Computed values

Ca$_{4}$Ag$_{3}$Ge (space group R$\bar{3}$m, no. 166) by HSE12s → density of states within about 0.4 eV of the Fermi level 0.378 states/eV per atom
(11$\bar{2}$0)-oriented Ca$_{2}$AuO$_{2}$Br surface (space group R$\bar{3}$m, no. 166), 3.8-Å-thick slab by WC → ionization potential 4.13 eV
wurtzite-derived beta-CuGaO$_{2}$ by GW (G₀W₀@r2SCAN) → calculated widest gap near the Fermi level 1.009 eV, calculated gap between filled and empty levels 1.009 eV [observed: band gap 1.47 eV (powder, diffuse reflectance absorption edge)]
Pb7S3Se3Te (space group P1), neutral Se vacancy (site 2 of 3), 28-atom cell by DFT-LDA → calculated widest gap near the Fermi level 0.436 eV, calculated gap between filled and empty levels 0.436 eV
(110)-oriented Li$_{2}$PtAl surface (space group F$\bar{4}$3m, no. 216), 10.6-Å-thick slab by r2SCAN+SOC → density of states within about 0.2 eV of the Fermi level 0.330 states/eV per atom
Fe$_{6}$BSi$_{2}$ (space group P31m, no. 157), neutral B antisite on the Si site, 27 atoms per supercell, pure elements as reference by r2SCAN+rVV10 → formation energy 0.72 eV
Y$_{2}$Co$_{2}$IrRh (space group C2/m, no. 12) by GGA-PBEsol (remark: not the ground state) → mean distance from Ir to its 6 nearest neighbours 2.585 Å, mean distance from Co to its 6 nearest neighbours 2.538 Å
AgSbO$_{3}$ (space group C2/m, no. 12), neutral O vacancy defect (site 2 of 2), 30 atoms per supercell, pure elements as reference by SevenNet-l3i5 (machine-learned potential) → formation energy 3.12 eV
Ti3TaRu2 (space group P4/mmm) by SevenNet-l3i5 (machine-learned potential) → volume 15.7 Å³/atom
tetragonal GeO$_{2}$, Br-for-O substitution, substituted fraction x = 1/16 by HSE → calculated widest gap near the Fermi level 2.522 eV, calculated gap between filled and empty levels 0.000 eV [observed: undoped GeO2 (rutile, P42/mnm): band gap 4.68 eV (10 K, optical absorption)]
Nb₂BiCsO₇ (space group Pmc2₁, no. 26), P(O) center (site 4 of 4), 1 in 28 by HSE → calculated widest gap near the Fermi level 1.386 eV, calculated gap between filled and empty levels 1.386 eV, net spin moment of the cell 1 μB, largest spin moment on one atom 0.431 μB
MgAg2TiSe4 (space group I-4) by MACE-MPA-0 (machine-learned potential) → shear modulus (Hill average) 11.12 GPa, Young's modulus (Hill average) 30.49 GPa, elastic constant C11 49.74 GPa, elastic constant C12 34.86 GPa, elastic constant C13 34.86 GPa, elastic constant C33 46.75 GPa
La$_{2}$Pd$_{3}$IrSn$_{4}$ (space group C222, no. 21) by r²SCAN → density of states within about 0.4 eV of the Fermi level 0.553 states/eV per atom
(11$\bar{2}$0)-oriented SrLaZn$_{2}$Si$_{2}$ surface (space group P$\bar{3}$m1, no. 164), 8.4-Å-thick slab by r2SCAN+D4 → work function 3.26 eV
ScNi8P2 (space group C2/m) by r²SCAN → density of states within about 0.4 eV of the Fermi level 0.785 states/eV per atom
AlB2 (space group P6/mmm), As substituting for Al, 1 in 18 by r²SCAN (remark: doubtful) → substitution energy 3.64 eV
ordered Hf$_{0.5}$Ti$_{0.5}$Te (space group P$\bar{6}$2m, no. 189) by PET-OMat-S (machine-learned potential) → volume 22.6 Å³/atom
ordered Sn$_{0.5}$Ge$_{0.5}$SSe (space group Cm, no. 8), atomically thin sheet, 4 monolayers by rev-vdW-DF2 (remark: doubtful) → ionization potential 5.65 eV
(111)-oriented fluorite CeO$_{2}$ surface, 6.2-Å-thick slab by GGA-PBEsol → surface energy 0.80 J/m2 [observed: CeO2 (Fm-3m): mean surface energy 0.86 J/m² (surface enthalpy, hydrated surface, averaged over facets, calorimetry on nanoparticles)]
MnSb$_{2}$Te$_{4}$ (space group P$\bar{1}$, no. 2), In-for-Mn substitution (site 2 of 2), substituted fraction x = 1/4 by HSE (remark: not the ground state; doubtful: the moment doesn't fit the electron count, so bands are partly filled on this k-mesh) → calculated gap between filled and empty levels 0.000 eV, net spin moment of the cell 15 μB, largest spin moment on one atom 4.409 μB
Rb$_{4}$IrO$_{4}$ (space group C2/m, no. 12) by HSE → volume 21.9 Å³/atom
HfCoAl (space group P-62m), (10-10) surface, 11.8 Å film by BLYP → density of states within about 0.2 eV of the Fermi level 0.837 states/eV per atom
orthorhombic MgSiO$_{3}$ perovskite, Co-for-Mg substitution, substituted fraction x = 1/8 by r2SCAN+rVV10 → net spin moment of the cell 3 μB, largest spin moment on one atom 2.575 μB
(010)-oriented BeCdSe$_{2}$ surface (space group Pmc2$_{1}$, no. 26), 13.9-Å-thick slab by HSE → mean distance to the nearest neighbour 2.343 Å, distance between the film's outermost nuclei 11.74 Å, shortest distance between two atoms 2.238 Å
(0001)-oriented Ta$_{4}$Nb$_{3}$ surface (space group R$\bar{3}$m, no. 166), 19.8-Å-thick slab by DFT-LDA → density of states within about 0.2 eV of the Fermi level 1.314 states/eV per atom
MoFe$_{4}$ (space group I4/mmm, no. 139) by r²SCAN (remark: doubtful) → formation energy 0.08 eV/atom
MnPt$_{2}$Se$_{6}$ (space group C2/m, no. 12), atomically thin sheet, layer number N = 1 by DFT-LDA → calculated band gap 0.49 eV
Sr4Ca3 (space group I4/mmm), (110) surface, 9.7 Å film by HSE → work function 2.63 eV
InGaAlAs$_{3}$ (space group C2, no. 5) by HSE → calculated widest gap near the Fermi level 1.350 eV, calculated gap between filled and empty levels 1.350 eV
CuO (space group I4/m, no. 87) by GGA-PBEsol → density of states within about 0.4 eV of the Fermi level 0.547 states/eV per atom
(110)-oriented CrMn$_{2}$Si surface (space group P4/mmm, no. 123), 7.9-Å-thick slab by GGA-PBEsol (remark: doubtful) → density of states within about 0.2 eV of the Fermi level 0.915 states/eV per atom, spin polarisation near the Fermi level -47.72 %, largest spin moment on one atom 1.590 μB
rhombohedral BaTiO3 (space group R3m), Cd substituting for Ti, 1 in 7 by HSE (remark: doubtful: it includes the strain energy of another functional's geometry) → substitution energy 11.22 eV